First-principles data

[hybrid DFT (HSE06)] B1 sodium iodide: calculated width of the largest electronic gap close to EF = 4.781 eV, calculated HOMO-LUMO energy gap ΔEHL = 4.781 eV [measured: band gap = 5.8 eV]
[hybrid DFT (HSE06)] carborundum (space group No. 156), substitutional P on the C site (P_C) (site 5 of 5), 1-in-20 replacement (remark: doubtful: the moment doesn't fit the electron count, so bands are partly filled on this k-mesh): calculated width of the largest electronic gap close to EF = 2.145 eV, calculated HOMO-LUMO energy gap ΔEHL = 0.000 eV, M_tot per cell = 0.500 μ_B, maximum spin magnetic moment on a single atom = 0.014 μ_B [measured: undoped SiC (4H, P63mc): band gap = 3.23 eV (indirect)]
[HSE06@PBE] ordered In0.5Al1.5O3 (space group No. 146): calculated width of the largest electronic gap close to EF = 5.174 eV, calculated HOMO-LUMO energy gap ΔEHL = 5.174 eV
[DFT-PBE] ZrGe3O8 (space group Pmmm), neutral Ge vacancy (site 3 of 3), 36-atom cell (remark: doubtful: the moment doesn't fit the electron count, so bands are partly filled on this k-mesh): calculated width of the largest electronic gap close to EF = 1.165 eV, calculated HOMO-LUMO energy gap ΔEHL = 0.000 eV
[HSE06@PBE] SrBe3O4 (space group No. 190), neutral O vacancy (V_O) (5-fold site), periodic cell with 48 atoms: calculated width of the largest electronic gap close to EF = 3.479 eV, calculated HOMO-LUMO energy gap ΔEHL = 2.363 eV
[DFT-PBEsol] ordered Mg0.5Zn0.5O (space group No. 156): calculated width of the largest electronic gap close to EF = 1.501 eV, calculated HOMO-LUMO energy gap ΔEHL = 1.501 eV [measured: Mg0.5Zn0.5O (alloy, P63mc): band gap = 4.5 eV (film)]
[HSE06@PBE] tungsten sulfide selenide (space group No. 187): calculated width of the largest electronic gap close to EF = 1.154 eV, calculated HOMO-LUMO energy gap ΔEHL = 1.154 eV [measured: WSeS (P3m1): optical gap = 1.89 eV (film, 1 layer, 4 K, reflectance contrast and photoluminescence)]
[LDA (VWN)] ordered PbSe0.2Te0.8 (space group No. 139): calculated width of the largest electronic gap close to EF = 0.474 eV, calculated HOMO-LUMO energy gap ΔEHL = 0.474 eV